Boltzmann equation in r²SCAN+U predicts that Mn5OF11 (space group P1) has a κ_C/(κ_P + κ_C) at T = 300 K (r2SCAN+U phonon BTE) of 32.73 % and a mode-averaged phonon linewidth normalized by frequency at 300 K in r2SCAN with a Hubbard U correction of 5.0 %. hybrid DFT (HSE06) predicts that sodalite-type Sr4Al6O12Se has a calculated bandgap of 4.14 eV. DFT (r2SCAN) predicts that WC-type VN has an intermediate principal plasma energy normalized to the largest of 1, a solar absorptivity of a planar surface of 51 %, a light transmittance τ_v of a layer of thickness 10 nm under daylight illumination of 18 %, a LSPR quality factor −ε′/ε″ (λ = 532 nm) of 0.00, a power reflection coefficient at 532 nm of 52 % and a difference in %R between polarizations (λ = 532 nm) of 9 points. DFT (r2SCAN) gives HfNi4P2 (hafnium nickel phosphide) (space group P42/mnm) a calculated bandgap of 0.00 eV. r²SCANh, of the electrons alone, at long wavelengths gives BaSr3Ti4O12 (space group P4/mmm) a birefringence Δn of 0.001 and a n of 2.305. DFT (r2SCAN) predicts that MnV2O5 (manganese vanadium oxide) (space group Cmcm) has a net spin moment of 0.00 Bohr magnetons per atom. DFT (r2SCAN) gives La4In4O11 (space group P1) a shear modulus G of 53 GPa and a Young's modulus of elasticity of 140 GPa. AMSET without the carriers' screening of phonons (r²SCAN's bands fitted to HSE06's, with spin-orbit coupling) predicts that Cu2MgSiTe4 (space group I-42m) has a μ_p at 600 K from AMSET of 96 cm²/(V s), a maximum p-type power factor at 600 K from AMSET of 25.7 μW/(cm K²), a p-type Seebeck coefficient S (10¹⁹ cm⁻³, 600 K, AMSET) of 360 μV K⁻¹, a ZT_max (p-type, T = 600 K, κ_ph assumed) of 0.93, a second-best-axis μ_p at 600 K computed with AMSET of 93 cm²/(V s) and a polar optical phonon scattering rate of holes in the pure crystal at 600 K of 32.9 per ps. DFT (r2SCAN) gives the Mn-Fe-Al compound MnFeAl (space group P4/nmm) a density ρ of 5.70 g/cm³, a formation energy with respect to competing phases of 45 meV/atom, an E_coh per atom of 4.02 eV atom⁻¹ and a density of states at the Fermi energy of 0.50 per eV per atom. DFT (PBEsol) predicts that BaSe3 (barium selenide) (space group P-421m) (temperature: 300) has a largest eigenvalue of the κ_l tensor at 300 K (Peierls–Boltzmann equation, DFT-PBEsol) of 1.12 W/(m·K), an average lattice thermal conductivity of the isotopically pure crystal at 300 K (BTE, PBEsol) of 1.13 W/(m·K), a τ_4ph⁻¹/τ_tot⁻¹ of heat-carrying modes (300 K, BTE, PBEsol) of 6.9 %, a Λ_50 (PBEsol phonon BTE, 300 K) of 12.3 nm, a phonon thermal conductivity in the a direction at 300 K from the BTE with PBEsol force constants of 1.12 W/(m·K) and a lattice thermal conductivity along the b axis at 300 K from the Boltzmann transport equation with PBEsol of 1.12 W/(m·K). Experiment gives it a thermal conductivity of 1.07 W/(m K) (polycrystal, 295 K, total thermal conductivity of a semiconductor). DFT (r2SCAN) predicts that the Ti-Tc-Sn compound TiTcSn4 (space group I4/mcm) has a density ρ of 8.09 g/cm³, a formation energy with respect to competing phases of 14 meV/atom, an E_coh per atom of 4.17 eV atom⁻¹ and a density of states at the Fermi energy of 0.13 per eV per atom. DFT (r2SCAN) gives CuAsO4 (space group C2/c) a calculated bandgap of 1.30 eV. DFT (r2SCAN) predicts that InAl3N4 (indium aluminum nitride) (space group Cm) has a r2SCAN phonon thermal conductivity κ_ph in the direction of best heat conduction at 300 K of 109.28 W/(m·K). DFT (r2SCAN) predicts that Ag2CdZn3In2S8 (space group P1) has a density ρ of 4.63 g/cm³, a formation energy with respect to competing phases of 13 meV/atom and an E_coh per atom of 3.22 eV atom⁻¹. DFT (r2SCAN) predicts that ZrTi4C5 (space group I4/m) (no spin) has a volume per atom of 10.8 Å³ per atom. DFT (r2SCAN) gives the (111) face of Ca6HfO8 (calcium hafnium oxide) (space group Fm-3m) a surface energy σ of 1.60 J m⁻². hybrid DFT (HSE06) predicts that BaMgSi (barium magnesium silicide) (space group Pnma) has a highest principal lattice thermal conductivity at 300 K from the Peierls–Boltzmann equation with the HSE06 hybrid functional of 3.29 W/(m·K) and a Δκ_L/κ_L from natural to isotopically pure composition (HSE06, 300 K) of 1.08 %. r²SCAN+U+rVV10 predicts that Co(NO3)2·2H2O (space group P21/c) has a net spin moment of 0.00 Bohr magnetons per atom. DFT (r2SCAN) gives the Li-In compound Li3In2 (space group R-3m) a density ρ of 4.40 g/cm³, a formation energy with respect to competing phases of -7 meV/atom, an E_coh per atom of 2.28 eV atom⁻¹ and a density of states at the Fermi energy of 0.20 per eV per atom. HSE06+D3 gives BiSeCl (space group Pnma) a calculated lowest direct bandgap of 2.57 eV, a density ρ of 7.14 g/cm³ and a formation energy with respect to competing phases of -32 meV/atom. hybrid DFT (HSE06) predicts that Dy6Pt2O (dysprosium platinum oxide) (space group P21/c) (remark: 4f levels left out) has a calculated bandgap of 0.00 eV. r²SCAN0 gives Y3Au3Sb4 (yttrium gold antimonide) (space group I-43d) a volume per atom of 24.0 Å³ per atom. In the lab, it shows a volume of 23.66 Å³/atom (diffraction). r²SCAN+rVV10 predicts that the Ba-Cu compound BaCu (space group P63/mmc) has a K_0 of 18 GPa. r²SCAN+U gives V2O3 (vanadium oxide) (space group Ibca) a shear modulus G of 87 GPa and a Young's modulus of elasticity of 229 GPa. As measured, V2O3 (α-Al2O3 type (trigonal), R-3c) has a shear modulus of 80.18 GPa (single crystal, 273 K, Hill average, ultrasonic pulse). r²SCAN+rVV10 predicts that the (151) face of Ag2Se3 (silver selenide) (space group Fdd2) (remark: may be polar) has a surface energy σ of 0.40 J m⁻². r²SCAN+rVV10 gives the (001) face of Ba-Rh-Sn compound Ba2Rh2Sn (space group Immm) a surface energy σ of 0.61 J m⁻². DFT (r2SCAN) gives the (100) face of Na2CuP (sodium copper phosphide) (space group Cmcm) a surface energy σ of 0.45 J m⁻². r²SCAN+rVV10 predicts that Mg3MoO6 (magnesium molybdenum oxide) (space group R-3) has a volume per atom of 10.7 Å³ per atom. HSEsol, of the electrons alone, at long wavelengths gives Ba4SbCl5 (space group Immm) a birefringence Δn of 0.165 and a n of 1.921. hybrid DFT (HSE06) predicts that SnSiO4 (space group I-4) has a calculated bandgap of 5.16 eV. an independent-particle absorption spectrum (r²SCAN, shifted to HSE06's gap) gives Ti(SeO3)2 (space group P21/c) (gap: HSE06, wavelength: 589, thickness: 500) a calculated absorption onset offset E_onset − E_g of 0.15 eV, a refractive index at 589 nm of 2.10 and a refractive-index anisotropy at 589 nm of 0.209. r²SCAN0 predicts that K2NiF4-type Ba2ZrO4 has a calculated bandgap of 5.78 eV.